Calculated properties

ErZrRu2 (P4/mmm, No. 123); PBEsol; cell volume per atom: 18 Å3/atom
Ga2Hf5N6 (R-3m, No. 166); r2SCAN; cell volume per atom: 13 Å3/atom
BaMnSbO6 (P312); r2SCAN+U; cell volume per atom: 15 Å3/atom
RbBeVO4 (F-43m); PBE0; cell volume per atom: 16 Å3/atom
TiNb4Sn2Si (I4/mcm, No. 140); PBEsol; cell volume per atom: 17 Å3/atom
Ca2PdPt (Fm-3m); r2SCAN; cell volume per atom: 21 Å3/atom
Ba2CuO2Cl (R-3m); r2SCAN+rVV10; cell volume per atom: 25 Å3/atom; vs lab value: volume 24.99 Å³/atom (diffraction)
LaHCl (P4/nmm, No. 129); r2SCAN; cell volume per atom: 19 Å3/atom
hexagonal Al4SiC4; r2SCAN; cell volume per atom: 11 Å3/atom; vs lab value: volume 11.20 Å³/atom (298 K, diffraction)
ThOTe (P4/nmm); r2SCAN+rVV10; cell volume per atom: 22 Å3/atom; vs lab value: volume 21.27 Å³/atom (100 K, diffraction)
YAgS2 (Pnma); r2SCAN+rVV10; cell volume per atom: 22 Å3/atom
Ca2RhSi2 (C2/m, No. 12); r2SCAN; cell volume per atom: 21 Å3/atom
Nb5Ge2B (I4/mcm); r2SCAN; cell volume per atom: 16 Å3/atom
TlPb2Cl7 (C2/m, No. 12); r2SCAN+rVV10; cell volume per atom: 28 Å3/atom
La2HfSe5 (Pnma, No. 62); r2SCAN; cell volume per atom: 25 Å3/atom
LiBa2LuSi2 (Pmc21); r2SCAN+rVV10; cell volume per atom: 29 Å3/atom